Calculated properties

Crystal	Symmetry	Functional	Result	expt.
WS2 containing 10^17.5 Nb atoms/cm³, grown at 575 °C and anion richness 0.7 (0 = anion-poor, 1 = anion-rich)	-	our DFT code (r²SCAN)	decimal logarithm of the hole number density per cubic centimetre 17.17; acceptor depth 0.110 eV; log10 concentration at the solubility limit (at./cm³) 20.39; supersaturation of the dopant -1.04 eV	-
Si(111) with coverages θ_H = 2/3 and θ_I = 1/3 at strain ε = +2%	-	PBEsol	grafting energy -0.262 eV per site	-
orthorhombic perovskite NaTaO3	Pnma, #62	r2SCAN	atomic volume 11.7 Å³ per atom	volume 11.74 Å³/atom (diffraction)
intermetallic LiLaSn	Pnma, #62	PBEsol	enthalpy of formation -0.69 eV per atom	-
intermetallic PuPd2	I4/mmm, #139	PBEsol	maximum on-site magnetic moment 4.65 μ_B; μ0M 0.00 T; absolute spin polarisation at the Fermi level 0.0 %; energy change from FM to the most stable non-FM ordering -15 meV per magnetic atom	-
NaCl-type NpAs	-	PBEsol	Hubbard-I promotion energy of an f electron into empty conduction states 1.2 eV	-
CuGaS2 with 50% CuGaSe2, doped with 10^19 cm⁻³ Zn, grown at 850 °C with anion share 1 and copper share 1	-	VASP (PBEsol)	acceptor depth 0.0630 eV; supersaturation of the dopant -0.565 eV	-
LaTaN2 (lanthanum tantalum nitride)	P4/nmm, #129	PBE	ρ 9.17 g/cm³; energy of cohesion 6.81 eV per atom; electronic density of states at the Fermi level N(EF) 0.35 per eV per atom	-
chalcopyrite CuAlS2	I-42d, #122	r²SCAN, with faces that PET-OMat relaxed and DFT didn't	formation energy of a 5 nm nanoparticle (slabs relaxed with an MLIP only) -0.897 eV per atom	-
CdSnF4 (cadmium tin fluoride)	C2/c, #15	r2SCAN	ρ 5.62 g/cm³; E_compound − E_competing phases 39 meV atom⁻¹; energy of cohesion 3.72 eV per atom	-
intermetallic Ca3YNi6	Cm, #8	r2SCAN	enthalpy of formation -0.17 eV per atom	-
Rb2RaH4	I-42d	HSE06	calculated E_gap 3.89 eV	-
PrZn3P3 (praseodymium zinc phosphide)	P6_3/mmc, #194	r2SCAN	atomic volume 20.2 Å³ per atom	volume 20.11 Å³/atom (diffraction)
(10-13)-oriented 2H-PbI2 surface	P-3m1, #164	r²SCAN+rVV10	surface energy per unit area 0.21 J/m²	-
TlSn2F5 (thallium tin fluoride)	P2_1/m, #11	r2SCAN	electron density-of-states effective mass 2.43 m_0; lightest principal electron mass 0.86 m_0; m*e along the heaviest axis 3.21 m_0; vertical energy gap from the conduction band edge to the next band up 0.27 eV; valence-band DOS effective mass 3.98 m_0; smallest principal effective mass of holes 1.31 m_0	-
negatively charged NV center with a back germanium atom in cubic SiC strained by (−2%, +2%, 0%)	-	VASP (PBE)	axial zero-field splitting (ZFS) constant D 1657 MHz; E (ZFS) 137 MHz	-